Calculated properties

Q: What does DFT-PBE give for trigonal RuCoNiGe$_6$ (P3m1)?
A: The cell volume per atom is 16.1 Å³ per atom.

Task: estimate the DFT-PBE result for neutral In on the Na site in orthorhombic NaInOS (Pmm2) (32-atom host supercell, chemical potentials taken from the elemental phases).
Answer: energy of formation 1.55 eV

Task: estimate the DFT-PBEsol result for a neutral missing Al atom in rhombohedral In$_2$GaAlO$_6$ (R3) (40-atom host supercell, chemical potentials taken from the elemental phases).
Answer: energy of formation 12.22 eV

Task: estimate the DFT-PBE result for a tetragonal CdHg$_4$Te$_5$(100) slab (I$\bar{4}$m2) (9.4 Å thick film).
Answer: surface energy 0.13 J/m^2

Q: What does DFT-PBE give for an orthorhombic PtPdNi$_2$(110) slab (Pmmm) (8.7 Å thick film)?
A: The density of states within about 0.2 eV of the Fermi energy is 1.625 states/eV per atom, the spin polarisation of the electronic states near the Fermi level is -67.32 % and the maximum site-projected spin moment is 0.875 μB.

Task: estimate the PET-OMat-S (machine-learned potential) result for orthorhombic Pb$_3$CdSn$_2$TeSe$_5$ (Cmmm) (remark: doubtful: the cell and its end members may not have kept one structure).
Answer: mixing energy relative to Pb$_3$CdSn$_2$Te$_6$ and Pb$_3$CdSn$_2$Se$_6$ in the Cmmm structure 10.44 meV per atom

Q: What does DFT-PBE give for a (11$\bar{2}$0)-oriented film of ScB$_2$ (scandium diboride) (slab thickness of about 8 Å) (remark: doubtful)?
A: The density of states within about 0.2 eV of the Fermi energy is 0.357 states/eV per atom.

Task: estimate the DFT-PBEsol result for a neutral missing Si atom (site 2 of 2) in tetragonal LaSi$_2$TaO$_8$ (I$\bar{4}$m2) (48-atom host supercell, chemical potentials taken from the elemental phases).
Answer: energy of formation 8.43 eV

Task: estimate the DFT-r2SCAN result for a Pb substitutional on Sn in hexagonal Cu$_3$Sn (P6$_3$/mmc) (16.7% Pb-doped).
Answer: lattice parameter along the a axis 5.546 Å, length of lattice vector c 4.281 Å, average nearest-neighbor distance at the 12-coordinate dopant site 2.808 Å and ΔV/V (per-atom volumes) 1.227 %

Task: estimate the PET-OMat-S (machine-learned potential) result for a cubic BeFeNiSi(110) slab (F$\bar{4}$3m) (5.7 Å thick film).
Answer: surface energy 2.05 J/m^2

Q: What does MACE-MPA-0 (machine-learned potential) give for otavite (cadmium carbonate)?
A: The cell volume per atom is 12.0 Å³ per atom.
Experiment gives it a volume of 11.39 Å³/atom (diffraction).

Task: estimate the MACE-MPA-0 (machine-learned potential) result for an orthorhombic InGaAlAs$_3$(010) slab (Imm2) (8.2 Å thick film).
Answer: surface energy 0.52 J/m^2

Task: estimate the DFT-r2SCAN result for a rocksalt thorium monosulfide(110) slab (8.0 Å thick film).
Answer: mean distance to the closest neighbouring atom 2.822 Å, geometric slab thickness excluding atomic radii 6.170 Å and minimum nearest-neighbour distance 2.780 Å

Task: estimate the DFT-PBEsol result for a (100)-oriented surface of tetragonal LiFeAs (lithium iron arsenide) (P4/nmm) (3.8 Å thick film) (remark: doubtful: it includes the strain energy of another functional's geometry).
Answer: surface energy 1.25 J/m^2

Task: estimate the DFT-PBEsol result for an orthorhombic Hg$_2$ZnTe$_3$(010) slab (Imm2) (6.7 Å thick film).
Answer: electron affinity (EA) 3.57 eV

Q: What does DFT-PBEsol give for the (100) surface of orthorhombic SrSnO3 (Pnma) (5.8 Å film) (remark: doubtful: it includes the strain energy of another functional's geometry)?
A: The surface energy is 1.13 J/m^2.